Computed values

Compound	Space group	System	Theory	Remark	Result	observed
monoclinic PtCu2(100)	C2/m	4.0-Å-thick slab	PBEsol	doubtful	density of electronic states g(E) within roughly 0.2 eV on either side of the Fermi level 0.694 states/eV per atom	-
WMoP2As2	Cm	Te substituting for As (5-fold site), 25% Te	PBEsol	-	density of electronic states g(E) within roughly 0.4 eV on either side of the Fermi level 0.321 states/eV per atom	-
monoclinic CuInSSe	Cc	-	PBE	-	smallest interatomic separation 2.311 angstrom	-
half-Heusler TiNiSi(110)	-	9.9-Å-thick slab	PBE	-	nearest-neighbor distance averaged over all atoms 2.353 angstrom; extent of the slab's atomic coordinates along the surface normal 7.870 angstrom; smallest interatomic separation 2.312 angstrom	-
Al4In2Ga2Te3Se5	Pm	-	r²SCAN+D3(BJ)	doubtful	m_e* 0.25 m0	-
ZrSnS2Se2	P2/m	sheet, 3 layers	PBE+D3(BJ)	doubtful	density of electronic states g(E) within roughly 0.2 eV on either side of the Fermi level 0.157 states/eV per atom	-
LiBiO3	R-3	-	r²SCAN+rVV10	-	bulk elastic modulus 75 GPa	-
NaAlGe	P4/nmm	Cu substituting for Ge, 1 in 8	PBE	-	density of electronic states g(E) within roughly 0.4 eV on either side of the Fermi level 0.235 states/eV per atom	-
monoclinic Pt2Co3Ni3	C2/m	-	r2SCAN	-	density of electronic states g(E) within roughly 0.4 eV on either side of the Fermi level 0.896 states/eV per atom; spin polarization near E_F -68.82 %; largest single-site spin moment (m_max) 1.976 μB	-
HfSiO4	P-421m	-	r2SCAN	-	lattice constant a 4.486 angstrom; unit-cell edge length c 5.957 angstrom; density ρ 7.495 g/cc; nearest-neighbor distance averaged over all atoms 1.831 angstrom; smallest interatomic separation 1.778 angstrom	HfSiO4 (tetragonal, I41/amd): density 7 g/cm³ (298 K)
zinc-blende InP	F-43m	Cd substituting for In, 1 in 16	r2SCAN	doubtful	energy of substitution 1.14 eV	-
InSb3Te6	-	sheet	PBEsol	doubtful	valence band maximum below the vacuum level 4.90 eV	-
orthorhombic GeS	Pnma	-	vdW-DF-cx	-	calculated smallest valence-to-conduction band gap at the same k-point 1.264 eV	smallest direct gap 1.6 eV (single crystal, room-temperature absorption)
orthorhombic ZrTiP2Cl2	Pmm2	sheet, 2 ML	r2SCAN	doubtful	WF 5.70 eV	-
monoclinic Ba2H6CoO6	P2_1/c	v_H× (site 1 of 3), 30-atom host supercell	PBE	-	average outward displacement of the defect's nearest neighbors 0.303 angstrom; maximum host-atom displacement 0.385 angstrom	-
RuO2	Pa-3	-	r2SCAN	-	density of electronic states g(E) within roughly 0.4 eV on either side of the Fermi level 0.448 states/eV per atom	-